DFT results

In5Ti3 in Pmmm, #47 by TM → density of states N(E) averaged over approximately E_F ± 0.2 eV 0.599 states/eV per atom
Sc2InN in R-3m by DFT-r2SCAN → unit cell dimension a 3.268 Å, unit-cell edge length c 22.21 Å, ρ 5.305 g/cm3, average nearest-neighbour interatomic distance 2.461 Å
Ti4PAsBiSb in P2/m, #10 by vdW-DF3-opt1 → density of states N(E) averaged over approximately E_F ± 0.2 eV 0.648 states/eV per atom
Ga4N3As in P3m1, #156, under uniaxial strain of +1.5% in the [1-100] direction by DFT (LDA) → theoretical energy gap 0.00 eV
Cd5MgS6 in Cm, #8 by DFT-HSE06 → frequency of the highest optical mode at Γ in the computed cell 331.7 cm-1, E_mix (ref. CdS and MgS, both F-43m) 0.624 meV/atom
NaBiTi2O6 (NBT) in Imm2, #44 by AM05 → electron band mass 0.89 m_e
Fe3Ge in Fm-3m, #225, under uniaxial strain of +1.2% in the [111] direction by MACE-MPA-0 (machine-learned potential) → min. optical phonon freq. at Γ (imag. as negative) 186.2 cm-1
LaAl3 (lanthanum trialuminide) in Pmmn, #59 by WC (remark: doubtful: it includes the strain energy of another functional's geometry) → energy per atom referenced to the P63/mmc structure 49.92 meV/atom
ZnHg2MgS4 in R3m, #160 by r²SCAN+rVV10 → E_form -0.78 eV atom⁻¹
CaTlSbBr2Cl4 in C2, +3% uniaxial strain along [001] by DFT-PBEsol → cell volume per atom 33.5 A^3/atom
WMoGa2O8F2 in P-4m2, #115, under uniaxial strain of -0.8% in the [100] direction by DFT-PBEsol (remark: without LO-TO splitting) → highest optical phonon frequency at Γ 1010 cm-1
ZnO in P63mc by GW (G0W0@r²SCAN) → theoretical energy gap 2.21 eV; vs measured: ZnO (hexagonal, P63mc): band gap = 3.3 eV
Ga2In3P4As in Imm2, #44, biaxial ε_∥ = -1.5%, (001) plane by DFT-r2SCAN (remark: without LO-TO splitting) → highest optical phonon frequency at Γ 360 cm-1
HfMoCN in P31m by DFT-PBEsol → E_form -0.60 eV atom⁻¹
Pt4BaO8 in R-3m, #166 by DFT-HSE06 (remark: doubtful: a missing or small moment may come from starting with too little spin, or none) → theoretical energy gap 0.00 eV
Fe2C (diiron carbide) in I4/mcm, #140, keeping the Fe2B lattice by DFT-r2SCAN → density of states N(E) averaged over approximately E_F ± 0.2 eV 0.548 states/eV per atom, spin polarization ratio near the Fermi energy -33.45 %, maximum local spin moment 2.661 Bohr magnetons
MgBa2S2Br2 in I4/mmm, #139 by WC → electron band mass 0.72 m_e
AuNi7 in Fm-3m by LDA (VWN) → density of states N(E) averaged over approximately E_F ± 0.2 eV 1.768 states/eV per atom, spin polarization ratio near the Fermi energy -80.20 %, maximum local spin moment 0.682 Bohr magnetons
HgLaScCd in F-43m by DFT-r2SCAN → density of states N(E) averaged over approximately E_F ± 0.2 eV 1.192 states/eV per atom, mean Fermi velocity ⟨v_F⟩ 2.563 10⁵ m/s
beta-cristobalite SiO2 in I-42d by GW (G0W0@PBEsol) → theoretical minimum direct band gap 8.853 eV; vs measured: SiO2 (P42/mnm): optical gap = 8.75 eV (single crystal, 290 K, optical absorption threshold)
Sn3GeSi10 in R3m, #160 by GFN1-xTB (tight binding) → cell volume per atom 24.2 A^3/atom
Pb7Se6Te in R3m by DFT (LDA) → hole effective mass m_h* harmonically averaged over directions 0.572 m_e
Ga7P3AsSb3 in R3m by DFT-PBEsol → G_Hill 36.85 GPa, aggregate Young's modulus Y (VRH) 92.73 GPa, elastic stiffness coefficient c11 116.0 GPa, elastic stiffness coefficient c12 41.39 GPa, elastic stiffness coefficient c13 31.68 GPa, elastic stiffness coefficient c33 133.9 GPa
WTeO6 in R-3, #148 by DFT-HSE06 → theoretical energy gap 3.38 eV
Zn3PbTeS3 in Pm, #6 by DFT (LDA) → hole effective mass m_h* harmonically averaged over directions 1.090 m_e
A15 Cr3Ge, biaxial ε_∥ = -3%, (111) plane by DFT-r2SCAN → density of states N(E) averaged over approximately E_F ± 0.2 eV 0.708 states/eV per atom, strain energy 33.54 meV/atom, average in-plane normal stress (+ tensile, − compressive) -15.96 GPa
Mg3BeSTe3 in R3m, #160 by PET-OMat-S (machine-learned potential) → E_form -0.82 eV atom⁻¹
Al2In3Sb2As3 in R3m, #160, under uniaxial strain of -1% in the [1-100] direction by PET-MAD-S 1.6 (machine-learned potential) → min. optical phonon freq. at Γ (imag. as negative) 29.74 cm-1
Cu2V2C in R-3m, #166 by DFT-PBEsol → E_form -0.17 eV atom⁻¹
InGaAl3As5 in R3m by DFT-HSE06 → theoretical minimum direct band gap 1.320 eV
ordered Mg0.5Zn0.5Sr in Fm-3m, #225, keeping the MgLa2Zn lattice by DFT-PBEsol → average nearest-neighbour interatomic distance 3.283 Å, mean Sr-site bond distance (CN = 8) 3.283 Å
Sc2CSb in P6_3/mmc, #194 by DFT-HSE06 → incompressibility 109 GPa